DFT results

monoclinic NbTe2, biaxial ε∥ = -1%, (100) plane by DFT (r2SCAN) -> volume 27.3 Å³/atom; vs expt.: unstrained NbTe2 (C2/m): volume = 26.20 Å³/atom (diffraction)
MgCdZnTe3 (P63mc) by GLLB-SC -> harmonic average of the effective mass of holes over crystal directions 0.330 m_e
V6MnCo (Cmmm), at 5 GPa by hybrid DFT (HSE06) -> density of states within about 0.4 eV of the Fermi energy 0.619 states/eV per atom
AlCu5Co (I4mm, no. 107) by GAM (remark: doubtful: it includes the strain energy of another functional's geometry) -> formation enthalpy 0.06 eV/atom
HfK2Br5I (I4mm, no. 107), at the lattice parameters of Tl2HfBr5I by rev-vdW-DF2 -> calculated lowest direct band-gap energy E_dir 2.588 eV
Pd2Co3 (P4/mmm, no. 123) by MACE-MPA-0 (machine-learned potential) -> B0 177 GPa
Co5Pt2Fe3 (P4/mmm, no. 123) by LDA+SOC (remark: doubtful) -> density of states within about 0.2 eV of the Fermi energy 0.983 states/eV per atom
GaBN2 (C2/m, no. 12) by r2SCAN+rVV10 -> average electron effective mass 0.46 m_e